Computed values

With HSE06, we obtain for In3As2Sb [Cmc21] a calculated widest gap near the Fermi level of 0.228 eV and a calculated gap between filled and empty levels of 0.228 eV.
Calculations on a substitutional P impurity at the S site (P$_{\mathrm{S}}$) (site 2 of 3) in Zn$_{5}$S$_{3}$Se$_{2}$ [R3m] (P doping level: 11.1%) with HSE06 (remark: doubtful: the k-mesh, or the interpolation on it, may be too coarse) yield a calculated widest gap near the Fermi level of 2.630 eV, a net spin moment of the cell of 0.000 μB and a largest spin moment on one atom of 0.000 μB.
With BLYP, we obtain for a substitutional F impurity at the O site (F$_{\mathrm{O}}$) in Sr$_{5}$Bi$_{2}$O$_{2}$ [P4/mmm] (1/8 substitution) (remark: doubtful) a calculated widest gap near the Fermi level of 0.702 eV.
With LDA, we obtain for the neutral O vacancy (V$_{\mathrm{O}}$) in MgNiO$_{3}$ [R$\bar{3}$] (supercell of 40 atoms) (remark: doubtful) a calculated widest gap near the Fermi level of 0.235 eV.
Calculations on a substitutional Au impurity at the Si site (Au$_{\mathrm{Si}}$) in ilmenite-type magnesium metasilicate (Au doping level: 25%) with DD-r²SCANH (remark: doubtful) yield a calculated widest gap near the Fermi level of 3.925 eV. Measurements on undoped MgSiO3 (enstatite, Pbca) find a band gap of 8.8 eV (300 K, normal-incidence specular reflectance).
Calculations on a substitutional Sn impurity at the Ge site (Sn$_{\mathrm{Ge}}$) in GeSi$_{11}$ [R3] (1/4 substitution) with vdW-DF2 yield a calculated widest gap near the Fermi level of 0.772 eV and a calculated gap between filled and empty levels of 0.772 eV.
Calculations on neutral antisite As on the Sb sublattice (As$_{\mathrm{Sb}}$) (site 1 of 5) in In$_{2}$Al$_{4}$AsSb$_{5}$ [P1] (supercell of 24 atoms) with HSE06 yield a calculated widest gap near the Fermi level of 0.989 eV and a calculated gap between filled and empty levels of 0.989 eV.
With HSE06, we obtain for the neutral Zn vacancy (V$_{\mathrm{Zn}}$) in SrZnC$_{2}$N$_{4}$ [P2$_{1}$/m] (supercell of 32 atoms) a calculated widest gap near the Fermi level of 3.386 eV, a calculated gap between filled and empty levels of 0.441 eV, a net spin moment of the cell of 2 μB and a largest spin moment on one atom of 0.161 μB.
With GFN1-xTB (tight binding), we obtain for B substituting for C in Si4C [C2] (1 in 8) a calculated widest gap near the Fermi level of 0.746 eV and a calculated gap between filled and empty levels of 0.000 eV. Measurements on Si0.8C0.2 (alloy, amorphous) find a band gap of 2.0 eV (film, plasma-deposited from SiH4 and C2H4).
With r²SCAN+rVV10, we obtain for a substitutional H impurity at the O site (H$_{\mathrm{O}}$) in nickel(II) oxide [Fm$\bar{3}$m] (1/16 substitution) (remark: not the ground state) a calculated widest gap near the Fermi level of 0.645 eV and a calculated gap between filled and empty levels of 0.000 eV. Experiment gives NiO (Fm-3m) a band gap of 3.85 eV (p-type).
With HSE06, we obtain for a substitutional Cu impurity at the Cd site (Cu$_{\mathrm{Cd}}$) (site 1 of 2) in MgCd$_{3}$Te$_{4}$ [Amm2] (1/12 substitution) a calculated widest gap near the Fermi level of 1.635 eV and a calculated gap between filled and empty levels of 0.000 eV.
With r²SCAN, we obtain for a substitutional F impurity at the Cl site (F$_{\mathrm{Cl}}$) in RbRuCl$_{6}$ [R$\bar{3}$m] (1/24 substitution) a calculated widest gap near the Fermi level of 0.853 eV and a calculated gap between filled and empty levels of 0.853 eV.
Calculations on CaGd$_{2}$O$_{4}$ [Fd$\bar{3}$m] with HSE06 yield a calculated widest gap near the Fermi level of 5.159 eV, a calculated gap between filled and empty levels of 5.159 eV and a largest spin moment on one atom of 6.931 μB.
Calculations on a substitutional Ga impurity at the Si site (Ga$_{\mathrm{Si}}$) (next to 1 Ge and 3 Si) in SiGe [P2$_{1}$/m] (1/16 substitution) with HSE06 yield a calculated widest gap near the Fermi level of 0.931 eV and a calculated gap between filled and empty levels of 0.000 eV. Measurements on Si0.5Ge0.5 (alloy, amorphous) find an optical gap of 1.43 eV (film, hydrogenated a-Si,Ge:H, about 50 at.% Ge, magnetron sputtered, Tauc plot).
Calculations on Sn substituting for P in skutterudite IrP3 [Im-3] (1 in 24) with r²SCAN+rVV10+SOC yield a calculated widest gap near the Fermi level of 0.232 eV and a calculated gap between filled and empty levels of 0.000 eV.
Calculations on a substitutional Se impurity at the Bi site (Se$_{\mathrm{Bi}}$) in La$_{3}$Au$_{3}$Bi$_{4}$ [I$\bar{4}$3d] (1/16 substitution) with HSE06 yield a calculated widest gap near the Fermi level of 0.677 eV and a calculated gap between filled and empty levels of 0.000 eV.
Calculations on neutral antisite Cs on the K sublattice (Cs$_{\mathrm{K}}$) in Cs$_{2}$KInBr$_{4}$ [P2/m] (supercell of 32 atoms) with HSE03 yield a calculated widest gap near the Fermi level of 3.477 eV and a calculated gap between filled and empty levels of 3.477 eV.
With HSE12+SOC, we obtain for Cd2Hg2SSe3 [P3m1] a calculated widest gap near the Fermi level of 0.751 eV and a calculated gap between filled and empty levels of 0.751 eV.
With r²SCAN, we obtain for CdZn2S3 [P63mc] a calculated widest gap near the Fermi level of 2.039 eV and a calculated gap between filled and empty levels of 2.039 eV.
Calculations on a substitutional P impurity at the Si site (P$_{\mathrm{Si}}$) (site 2 of 4) in SnSi$_{4}$ [C2/c] (1/24 substitution) with HSE06 yield a calculated widest gap near the Fermi level of 0.425 eV and a calculated gap between filled and empty levels of 0.000 eV.
Calculations on a substitutional Se impurity at the Nb site (Se$_{\mathrm{Nb}}$) in Ba$_{3}$SrNb$_{2}$O$_{9}$ [P$\bar{3}$m1] (1/4 substitution) with HISS yield a calculated widest gap near the Fermi level of 2.029 eV, a calculated gap between filled and empty levels of 1.775 eV, a net spin moment of the cell of 1 μB and a largest spin moment on one atom of 0.168 μB.
Calculations on Sc substituting for Mg in NaMgSb [P4/nmm] (1 in 8) with HSE06 (remark: doubtful: a hybrid seldom loses a moment, so this one has probably kept a false state from its start) yield a calculated widest gap near the Fermi level of 1.486 eV, a calculated gap between filled and empty levels of 0.000 eV, a net spin moment of the cell of 0.003 μB and a largest spin moment on one atom of 0.001 μB.
With r²SCAN, we obtain for a neutral Sc-on-Ga antisite in Y2ScGaN4 [C2/m] (32-atom cell) a calculated widest gap near the Fermi level of 0.862 eV and a calculated gap between filled and empty levels of 0.862 eV.
With GW (G0W0 from r²SCAN), we obtain for a substitutional Co impurity at the As site (Co$_{\mathrm{As}}$) (3-fold site) in arsenic selenide [C2/m] (1/12 substitution) a calculated widest gap near the Fermi level of 0.953 eV and a calculated gap between filled and empty levels of 0.953 eV. As measured, undoped As2Se3 (phase not stated) has an optical gap of 1.78 eV (single crystal, 298 K, photon energy where absorption coefficient is 100 cm-1).
Calculations on neutral Kr at an interstitial site (Kr$_{\mathrm{i}}$) in FrSrF$_{3}$ [Pm$\bar{3}$m] (supercell of 35 atoms) with HSE12s yield a calculated widest gap near the Fermi level of 8.185 eV and a calculated gap between filled and empty levels of 8.185 eV.
With HSE06+D3(BJ), we obtain for a substitutional Se impurity at the S site (Se$_{\mathrm{S}}$) (site 4 of 5) in Ga$_{8}$Te$_{3}$S$_{5}$ [P1] (1/10 substitution) (remark: doubtful: the cell isn't fully relaxed) a calculated widest gap near the Fermi level of 1.215 eV and a calculated gap between filled and empty levels of 1.215 eV.
With HSE06, we obtain for Ga$_{3}$Al$_{3}$PAs$_{5}$ [P1] a calculated widest gap near the Fermi level of 2.014 eV and a calculated gap between filled and empty levels of 2.014 eV.
Calculations on chalcopyrite CdGeP2 [I-42d] with r²SCANh yield a calculated widest gap near the Fermi level of 1.843 eV and a calculated gap between filled and empty levels of 1.843 eV. Experimentally, it has a band gap of 1.8 eV.
Calculations on Si substituting for As in Ba4AsSe2Cl [P2/m] (1 in 4) with r²SCAN+D3(BJ) yield a calculated widest gap near the Fermi level of 0.314 eV and a calculated gap between filled and empty levels of 0.314 eV.
Calculations on a substitutional N impurity at the O site (N$_{\mathrm{O}}$) (site 3 of 6) in CsAuI$_{4}$O$_{12}$ [C2] (N doping level: 8.33%) with r²SCAN yield a calculated widest gap near the Fermi level of 1.664 eV and a calculated gap between filled and empty levels of 1.664 eV. In experiments on undoped CsAuI4O12 (C2), the band gap is 2.6 eV.
Calculations on Mg2ZrO4 [I41/amd] with r²SCAN0 yield a calculated widest gap near the Fermi level of 7.344 eV and a calculated gap between filled and empty levels of 7.344 eV.
Calculations on Ba substituting for K (site 2 of 3) in K3WO3F3 [R3] (1 in 12) with r²SCAN0 yield a calculated widest gap near the Fermi level of 5.711 eV, a calculated gap between filled and empty levels of 0.682 eV, a net spin moment of the cell of 1 μB and a largest spin moment on one atom of 0.150 μB. In experiments on undoped K3WO3F3 (monoclinic, Cm), the band gap is 4.3 eV (298 K, minimum energy of interband transitions).